Compound	Symmetry	System	Functional	Remark	Largest spin moment on one atom [μB]	measured
Fe₂TaVO₈	Amm2, no. 38	-	PBE+U	-	4.231	-
Ti₁₂Si₁₂C₂₃As	P3m1, no. 156	-	DFT-r2SCAN	doubtful: the moment doesn't fit the electron count, so bands are partly filled on this k-mesh	0.152	-
HCu₂PO₅	Pnnm, no. 58	-	DFT-r2SCAN	-	0.727	-
CrFeO₃	R-3, no. 148	-	DFT-PBE	-	3.763	-
chromium(II) fluoride (CrF₂)	P2₁/c, no. 14	-	DFT-PBE	-	3.736	ordered moment = 4 μB (distorted rutile, for Cr)
MgFeF₄	Cmmm, no. 65	(1 0 0) surface, 10.0 Å film	DFT-r2SCAN	-	3.760	-
güggenite (MgCu₂O₃)	-	(1 0 0) surface, 8.1 Å film	PW91	-	0.007	-
CaCoSi2O6	C2/c	-	DFT-PBEsol	-	2.534	ordered moment = 3.3 μB (for Co, give or take 0.15, by neutron diffraction, on a powder)